Simulation summary

Within r2SCAN, MgSr3C8 (Cm, No. 8) is found to have a formation energy from the elements of -0.06 eV/atom. Within r2SCAN, PrCsS2 (R-3m, No. 166) (remark: doubtful: the cell isn't fully relaxed) is found to have a magnetic moment per atom of 0.50 μ_B/atom. Within r2SCAN, a neutral C-site vacancy (site 2 of 2) in Ti5C4O (R-3m, No. 166) (supercell size: 40 atoms, reference: pure elements) is found to have a formation enthalpy of 1.00 eV. A (11-20)-oriented surface of HfNbCSn (P-3m1, No. 164) (4.9 Å thick) was studied in r2SCAN+SOC, where its D(E) averaged from about 0.2 eV below to about 0.2 eV above EF equals 0.621 states/eV per atom. Y at the Mg position in chalcopyrite MgSiP2 (I-42d, No. 122) (1 out of 10) was studied in PBEsol (remark: doubtful), where its cell spin magnetic moment equals 0.304 Bohr magnetons and its highest spin magnetic moment among all atomic sites equals 0.046 Bohr magnetons. A (100)-oriented surface of ZnCd2SeTe2 (I-4m2, No. 119) (4.4 Å thick) was studied in TASK, where its ionization potential equals 5.60 eV. Au at the Cu position (5-fold site) in Cu3MnSr2As4 (P-4m2, No. 115) (with 16.7% gold) was studied in TM (remark: not the ground state), where its D(E) averaged from about 0.4 eV below to about 0.4 eV above EF equals 0.310 states/eV per atom, its spin polarisation near the Fermi level equals -17.56 %, its cell spin magnetic moment equals 9.445 Bohr magnetons and its highest spin magnetic moment among all atomic sites equals 3.958 Bohr magnetons. Within PBEsol, Zr3TiO8 (I-42m) is found to have a theoretical largest gap near EF of 3.384 eV and a theoretical energy of the lowest unoccupied state relative to the highest occupied state of 3.384 eV. Within PBEsol, KGaH (C2/m) is found to have a theoretical energy of the lowest unoccupied state relative to the highest occupied state of 0.000 eV. Cl at the S position in Ge2SSe (Pmn21, No. 31) (with 12.5% chlorine) was studied in r2SCAN+rVV10, where its unit cell dimension a equals 3.692 angstrom, its cell parameter along the b axis equals 10.77 angstrom, its c equals 4.485 angstrom, its ⟨dNN⟩ (dopant site, 3-fold coordination) equals 2.740 angstrom and its change in cell volume per atom equals 0.004 %. Ag3Au2Mg2 (C2/m, No. 12) was studied in EAM (force field), where its volume per atom equals 18.2 Å3/atom. Within PET-OMat-S (machine-learned potential), a neutral Ca-site vacancy in Ca3SbBr3 (Pm-3m, No. 221) (supercell size: 28 atoms, reference: pure elements) is found to have a formation enthalpy of 4.02 eV. Within HISS, a (11-20)-oriented surface of PdBaAs (P-6m2, No. 187) (4.3 Å thick) (remark: doubtful: it includes the strain energy of another functional's geometry) is found to have an E_surf of 0.83 J m⁻². SrCs2Ge2Se4 (C2/m, No. 12) was studied in r2SCAN, where its volume per atom equals 32.8 Å3/atom. Within r2SCAN+rVV10, Sc2S2Te (Cm, No. 8) is found to have a unit cell dimension a of 6.607 angstrom, a cell parameter along the b axis of 3.816 angstrom, a c of 9.627 angstrom, a mass per unit volume of 3.958 g cm⁻³, a ⟨dNN⟩ of 2.645 angstrom and an average distance d_avg from S to the 3 nearest atoms of 2.609 angstrom. A neutral S vacancy in TiPtSTe3 (P3m1) (24-atom cell, from the pure elements) was studied in r2SCAN+rVV10 (remark: doubtful: it includes the strain energy of another functional's geometry), where its formation enthalpy equals 2.69 eV. Within SOGGA, a (001)-oriented surface of CuZrLa (Cmcm, No. 63) (12.3 Å thick) is found to have a D(E) averaged from about 0.2 eV below to about 0.2 eV above EF of 1.183 states/eV per atom. K7RbH2Cl2Br4 (Cm, No. 8) was studied in PBEsol, where its theoretical bandgap equals 3.75 eV. Within HSE06, a neutral Na-site vacancy (site 2 of 2) in InYNa2I6 (R3, No. 146) (supercell size: 30 atoms, reference: pure elements) is found to have a formation enthalpy of 2.96 eV. Within r2SCAN, N at the S position (site 2 of 3) in Hf4MgS8 (C2/m, No. 12) (1 out of 16) is found to have a unit cell dimension a of 12.42 angstrom, a cell parameter along the b axis of 7.191 angstrom, a c of 8.684 angstrom, a ⟨dNN⟩ (dopant site, 3-fold coordination) of 2.037 angstrom and a change in cell volume per atom of -0.286 %. Within rev-vdW-DF2, Sc6As2PSb3 (C2/m, No. 12) is found to have a D(E) averaged from about 0.4 eV below to about 0.4 eV above EF of 0.240 states/eV per atom and a mixing energy relative to Sc2AsSb and Sc2PSb in the R-3m structure of 2.203 meV per atom. Within GW (G₀W₀@r2SCAN), a (010)-oriented surface of Ga2AlLi3O6 (Cm, No. 8) (4.6 Å thick) is found to have a theoretical minimum direct energy gap of 5.797 eV. As measured, In3Cs (I-4m2) has a = 7.047, c = 16.803 Å (diffraction). In3Cs (I-4m2, No. 119) was studied in r2SCAN, where its unit cell dimension a equals 7.126 angstrom and its c equals 16.92 angstrom. Within r2SCAN+SOC, a neutral N antisite on the P site (site 1 of 2) in Ga7N2P2As3 (P1, No. 1) (supercell of 28 atoms) is found to have a theoretical largest gap near EF of 0.259 eV and a theoretical energy of the lowest unoccupied state relative to the highest occupied state of 0.259 eV. Within HSE06, Ag at the Pd position in Ni3PdPtFe3 (P4mm, No. 99) (1 out of 4) (remark: doubtful: it includes the strain energy of another functional's geometry) is found to have a substitution energy E_sub of 1.57 eV. A (010)-oriented surface of AgW (Cmme, No. 67) (8.9 Å thick) was studied in WC, where its D(E) averaged from about 0.2 eV below to about 0.2 eV above EF equals 0.527 states/eV per atom. N at the S position in BeNa2S2 (C2/c, No. 15) (1 out of 12) was studied in r2SCAN, where its cell spin magnetic moment equals 1.002 Bohr magnetons and its highest spin magnetic moment among all atomic sites equals 0.531 Bohr magnetons. The neutral H interstitial in ZnCdMgSe3 (Imm2, No. 44) (supercell of 30 atoms) was studied in RS-DDH (remark: doubtful), where its theoretical largest gap near EF equals 1.599 eV. O at the N position in AlY2MgN (P4/mmm, No. 123) (1 out of 8) was studied in HSE06, where its substitution energy E_sub equals -2.36 eV. Within PBEsol, AlZnCuPd (P4mm, No. 99) is found to have a D(E) averaged from about 0.4 eV below to about 0.4 eV above EF of 0.274 states/eV per atom. Within optB86b-vdW, Mo2Sc2B3 (P-1, No. 2) is found to have a D(E) averaged from about 0.4 eV below to about 0.4 eV above EF of 0.502 states/eV per atom. Within rMS-RPBEl, a (111)-oriented surface of L1₂-ordered AgPd3 (11.3 Å thick) (remark: doubtful: it includes the strain energy of another functional's geometry) is found to have an E_surf of 1.21 J m⁻².